* LaPtIn4 (Cmcm, no. 63): r²SCAN cell volume per atom 24 Å^3/atom
* Nb2CuSi2 (C2/m, no. 12): r2SCAN+rVV10 cell volume per atom 14 Å^3/atom
* BaTl2 (P63/mmc, no. 194): optB86b-vdW cell volume per atom 34 Å^3/atom
* AgIn2AsTe2 (I-4m2, no. 119): r²SCAN cell volume per atom 32 Å^3/atom
* SrCa2P2 (P-3m1, no. 164): r²SCAN cell volume per atom 29 Å^3/atom
* CuMg2GaSe4 (I-42m, no. 121): r2SCAN+rVV10 cell volume per atom 24 Å^3/atom
* Sm2ScTaO7 (Imma, no. 74): HSE06 cell volume per atom 13 Å^3/atom
* Ba2ZnSi2O7 (C2/c, no. 15): r²SCAN cell volume per atom 15 Å^3/atom; vs experiment: volume 14.81 Å³/atom (293 K, diffraction)
* La5B2N6 (C2/m, no. 12): r2SCAN+rVV10 cell volume per atom 15 Å^3/atom; vs experiment: volume 15.60 Å³/atom (diffraction)
* AgSn2Sb3 (Cc, no. 9): r²SCAN cell volume per atom 34 Å^3/atom
* RbAlS3 (Cc, no. 9): r²SCAN cell volume per atom 28 Å^3/atom
* Na2Pb(BO3)2 (R-3): r²SCAN cell volume per atom 11 Å^3/atom
* Pm6CdIn5 (Immm, no. 71): r²SCAN cell volume per atom 28 Å^3/atom
* Sc2ZrO5 (Pnma, no. 62): HSE06 cell volume per atom 12 Å^3/atom
* MnAl2Si (P21/c, no. 14), non-spin-polarized: r²SCAN cell volume per atom 15 Å^3/atom
* Dy5Co2Au (I4/mcm, no. 140): r²SCAN cell volume per atom 23 Å^3/atom